formula & space group & system & method & result & experiment \\
\hline
corundum-type Mg4Ta2O9 & - & at 6 GPa & MACE-MPA-0 (machine-learned potential) & atomic volume 10.8 Å³ per atom & Mg4Ta2O9 (P-3c1) at ambient pressure: volume = 10.82 Å³/atom (diffraction) \\
rhombohedral Bi2Se3 & R-3m & -1% uniaxial strain along [11-20] & GFN1-xTB (tight binding) & atomic volume 25.6 Å³ per atom & unstrained Bi2Se3 (R-3m): volume = 28.38 Å³/atom (diffraction) \\
TiGeO4 & I-4, tetragonal & biaxially strained by +1.5% in the (001) plane & MACE-MPA-0+D3(BJ) (machine-learned potential) & atomic volume 20.0 Å³ per atom & - \\
Ag2MgSnS4 & Ama2 & - & r2SCAN & formation energy -0.66 eV/atom & - \\
SrHfS3 & Cmcm, orthorhombic & - & PBEsol & effective mass of electrons 0.26 m_e & - \\
FeNi8Ag2 & C2/m & - & EAM (force field) & G_VRH 38.24 GPa; Young's modulus (Voigt–Reuss–Hill average) 103.6 GPa; Poisson's ratio ν_H in the Hill approximation 0.354; isotropic aggregate V_P 4.331 km s⁻¹; transverse elastic wave velocity in the polycrystal 2.059 km s⁻¹; elastic Debye temperature θ_D 297.9 K & - \\
Ti3CrCN & Amm2, orthorhombic & parallel spins & r2SCAN & net spin moment 0.14 Bohr magnetons per atom & - \\
BaLi4GeSi2 & P4/mmm & - & PBEsol & density 2.874 g/cm^3; average nearest-neighbour interatomic distance 2.651 Å; unit-cell parameter a 4.507 Å; lattice constant c 8.359 Å; mean bond length between the Li site and its 4 nearest neighbours 2.723 Å & - \\